DFT results

* GaSe(10-10) surface [P6₃/mmc], 9.9 Å film: GGA-PBE workfunction 4.8 eV; vs experiment: GaSe (P-6m2): work function 5.2 eV (ultraviolet photoemission in ultrahigh vacuum)
* FePS₃ [C2/m]: MACE-MPA-0 (machine-learned potential) (remark: doubtful: it includes the strain energy of another functional's geometry) heat of formation -0.2 eV per atom
* ordered Ge₀.₅Si₀.₅O₂(010) surface [P2₁/c], 8.7 Å film: r2SCAN+D3(BJ)-ATM E_vac − E_CBM 5.0 eV
* GaAl₂N₃ [Cm], neutral V_{Ga} (site 2 of 2), 36-atom cell: mBJ calculated largest eigenvalue gap in the neighborhood of the Fermi level 1.880 eV, calculated E_gap (HOMO-LUMO) 0.690 eV; vs experiment: GaAl2N3 (alloy, P63mc): band gap 4.87 eV (film, optical transmittance and reflectance)
* ε-InSe, two-dimensional (2D) nanosheet, 3 layers: HSE06@PBE VBM depth below vacuum 5.8 eV
* Bi₂Te₃ [R-3m], two-dimensional (2D) nanosheet, 1 layer: PBE+D3(BJ) heat of formation -0.1 eV per atom
* ordered Cd₀.₅Hg₀.₅Se₀.₅Te₀.₅(11-20) surface [R3m], 8.9 Å film: GGA-PBEsol surface energy σ 0.2 J/m2
* ordered SnSi₁.₅Ge₀.₅C₂ [Cm], B_{C} (site 4 of 4), 1 in 12: r²SCAN cell parameter a 5.925 angstrom, b 3.421 angstrom, lattice parameter c 14.54 angstrom, d_avg (doped site to nearest atom) 1.914 angstrom, ΔV/V (per-atom volumes) 0.775 %